Crystal  Symmetry  System  Theory  Remark  Result  experiment
ZnPt<sub>5</sub>Sc<sub>2</sub>  -  (100) slab, about 8 Å thick (on the ordered crystal's own axes), with Ir for the outermost Pt  DFT (PBEsol)  -  electronic density of states near the Fermi level (within about 0.2 eV) 0.539 states/eV per atom  -
Ag8Cu4Al15In  R3m  -  vdW-DF-C09  -  electronic density of states near the Fermi level (within about 0.4 eV) 0.342 states/eV per atom  -
Al<sub>3</sub>Co<sub>3</sub>Ru<sub>3</sub>Zr<sub>2</sub>Hf  Imm2  -  HSE06 hybrid DFT  -  excess enthalpy over a mechanical mixture of F-43m HfRuCoAl and F-43m ZrRuCoAl 0.114 meV atom⁻¹  -
lutetium phosphate  P4/nbm  -  DFT (PBEsol)  -  bulk modulus B<sub>0</sub> 174 GPa  LuPO4 (I41/amd): bulk modulus = 169.3 GPa (Hill average of elastic constants measured by Brillouin scattering)
Bi3Sb5O4S8  Imm2  -  MACE-MPA-0+D3(BJ) (machine-learned potential)  -  cell volume per atom 20 A^3/atom  -
CrCoP<sub>2</sub>  P2<sub>1</sub>/m  (0 0 1)-oriented surface, 5.8 Å film  r2SCAN+SOC  -  E<sub>surf</sub> 1.7 J/m²  -
Ruddlesden-Popper Ba2SnO4  I4/mmm  (100) surface, 8.3 Å film  rigid-ion Morse (force field)  -  E<sub>surf</sub> 1.1 J/m²  -
Sc<sub>5</sub>S<sub>6</sub>  C2/m  In<sub>Sc</sub> (site 3 of 3), 1 in 15  r2SCAN+rVV10  -  electronic density of states near the Fermi level (within about 0.4 eV) 0.414 states/eV per atom  -
Ga<sub>4</sub>Ge<sub>2</sub>SeS  I-4  -  DFT (PBEsol)  -  cell volume per atom 23 A^3/atom  -
NiBa<sub>3</sub>Ge<sub>2</sub>O<sub>8</sub>  P-3m1  N<sub>O</sub> (5-fold site), 1 in 16  HSE06 hybrid DFT  doubtful  computed maximum gap around the Fermi energy 1.657 eV  -
SnZnNb<sub>4</sub>C<sub>2</sub>  P-6m2  Cu<sub>Zn</sub>, 1 in 4  r2SCAN+D3(BJ)-ATM+SOC  -  electronic density of states near the Fermi level (within about 0.4 eV) 0.482 states/eV per atom  -
AlGa<sub>5</sub>NP<sub>5</sub>  Pm  Cd<sub>Ga</sub> (site 4 of 5), 1 in 10  r2SCAN meta-GGA  -  computed maximum gap around the Fermi energy 0.269 eV; computed gap between the highest occupied and lowest unoccupied levels 0.000 eV  -
ZrY<sub>2</sub>O<sub>5</sub>  C2/c  Y<sub>i</sub>[0], 32-atom cell  r2SCAN meta-GGA  -  net spin magnetisation per cell 1 Bohr magnetons; maximum site-projected spin moment 0.173 Bohr magnetons  -
vanadium phosphide  I4<sub>1</sub>md  (1 0 0)-oriented surface, 14.1 Å film  HSE06 hybrid DFT  -  computed bandgap 0.0 eV  -
WMoZrO<sub>8</sub>  Cm  -  DFT (PBEsol)  -  crystallographic density D<sub>x</sub> 4.528 g cm⁻³; lattice parameter a 9.715 Å; b 6.018 Å; conventional unit cell angle β 99.25 deg; average distance d<sub>avg</sub> from Mo to the 4 nearest atoms 1.779 Å  -
SrLiAs  Pnma  (0 1 0)-oriented surface, 6.7 Å film  r2SCAN+rVV10  -  ionization energy 3.4 eV  -
In<sub>5</sub>AgLa  P4/mmm  Sr<sub>La</sub>, 1 in 4  r2SCAN meta-GGA  -  electronic density of states near the Fermi level (within about 0.4 eV) 0.438 states/eV per atom  -
FeMn  P-3m1  -  MGGAC  -  electronic density of states near the Fermi level (within about 0.4 eV) 1.027 states/eV per atom  -
ZnTi<sub>2</sub>N MAX phase  -  Bi<sub>Ti</sub>, 25% Bi  DFT (PBEsol)  -  electronic density of states near the Fermi level (within about 0.4 eV) 0.459 states/eV per atom  -
In2Ga2NSb3  C2  C substituting for N, 1 in 4  PET-OMAD-S (machine-learned potential)  -  energy of substitution 1.7 eV  -
Al<sub>2</sub>Si<sub>2</sub>O<sub>7</sub>  P2<sub>1</sub>/c  -  r2SCAN meta-GGA  doubtful  hole effective mass m<sub>h</sub>* harmonically averaged over directions 3.112 m_0  -
Al<sub>2</sub>InP<sub>3</sub>  R3  Pb<sub>Al</sub> (site 1 of 2), 1 in 16  DFT-LDA  doubtful: it includes the strain energy of another functional's geometry  energy of substitution 2.6 eV  -
Sc<sub>5</sub>N<sub>4</sub>  R-3m  -  DFT (PBEsol)  -  bulk modulus B<sub>0</sub> 153 GPa  -
IrFr<sub>3</sub>F<sub>6</sub>  Fm-3m  -  BEEF-vdW  doubtful: it includes the strain energy of another functional's geometry  formation enthalpy -2.3 eV/atom  -